First-principles data

Crystal, Symmetry, Theory, Result, experiment
MoO3 (molybdenum trioxide), P63cm, HSE06, computed Eg (direct) 3.30 eV, "MoO3 (orthorhombic alpha-MoO3, Pnma): smallest direct gap = 3.2 eV (nanostructure, diffuse reflectance spectroscopy)"
SnSi9, Imm2, HSE06, computed Eg (direct) 0.82 eV; computed Eg^SOC 0.71 eV, -
YAl3C3, P63/mmc, r2SCAN, computed Eg (direct) 1.24 eV, -
BiCd2Br2, P21/c, HSE06, computed Eg (direct) 0.90 eV; computed Eg^SOC 0.65 eV, -